- SnGe4SiN8 (R3m): DFT (r2SCAN) volume 10.2 Å³/atom
- NiAs-type TiAs (P63/mmc): rMS-RPBEl volume 17.6 Å³/atom
- Ni<sub>4</sub>Ca<sub>2</sub>SrBaSi<sub>4</sub> (No. 107): HISS+SOC volume 22.6 Å³/atom
- CoMnZrGe (No. 216): DFT-LDA volume 12.9 Å³/atom
- SiH<sub>3</sub>Cl (No. 36), 4 GPa: vdW-DF-cx volume 12.2 Å³/atom
- NiCoTe<sub>4</sub> (No. 14): DFT (PBEsol) volume 20.4 Å³/atom
- C15 V<sub>2</sub>Ta: DFT (PBEsol) volume 14.6 Å³/atom; vs experimental value: volume = 15.29 Å³/atom (diffraction)
- Ca3SiO5 (P-43m): DFT-LDA volume 13.0 Å³/atom; vs experimental value: Ca3SiO5 (Cm): volume = 13.36 Å³/atom (diffraction)
- PdNiCo<sub>4</sub>Y<sub>6</sub> (No. 139): DFT (r2SCAN) volume 19.8 Å³/atom
- NiAu<sub>2</sub>Ba (No. 166): MACE-MPA-0 (machine-learned potential) volume 24.9 Å³/atom
- InRh<sub>2</sub>Ti (No. 123): DFT (r2SCAN) volume 15.6 Å³/atom
- Nb2C (Pnnm): mBEEF volume 13.7 Å³/atom
- cubic Na<sub>3</sub>Sb (No. 225), (001) plane strained biaxially by +1.5%: DFT (PBEsol) volume 26.1 Å³/atom; vs experimental value: unstrained Na3Sb (P63/mmc): volume = 29.48 Å³/atom (diffraction)
- Hg<sub>2</sub>Cd<sub>3</sub>Te<sub>5</sub> (No. 160): DFT (r2SCAN) volume 35.3 Å³/atom
- Ru<sub>3</sub>Ir (No. 47): hybrid DFT (HSE06) volume 13.4 Å³/atom
- SnHgCu<sub>2</sub>S<sub>4</sub> (No. 121), -1% axial strain in the [110] direction: vdW-DF volume 23.9 Å³/atom
- La<sub>2</sub>SiO<sub>5</sub> (No. 141): DFT (PBEsol) volume 16.9 Å³/atom
- ZnCaAsF (No. 129): DFT (r2SCAN) volume 17.3 Å³/atom
- Ag<sub>3</sub>CuTi<sub>2</sub> (No. 187), (11-20) plane strained biaxially by -0.75%: DFT (PBEsol) volume 15.4 Å³/atom
- zinc-blende HgTe, (001) plane strained biaxially by +2.4%: DFT (PBEsol) volume 35.0 Å³/atom; vs experimental value: unstrained HgTe (F-43m): volume = 33.85 Å³/atom (diffraction)
- Li<sub>2</sub>KCs<sub>3</sub>P<sub>2</sub> (No. 6): DFT (r2SCAN) volume 33.8 Å³/atom
- MoTiSi<sub>2</sub> (No. 12): DFT (r2SCAN) volume 14.4 Å³/atom
- CuAg<sub>2</sub>SiS<sub>4</sub> (No. 82): HSE12s volume 20.5 Å³/atom
- SnAl<sub>4</sub>As<sub>2</sub>Se (No. 121): DFT (PBEsol) (remark: doubtful: two programs disagree under PBEsol) volume 24.7 Å³/atom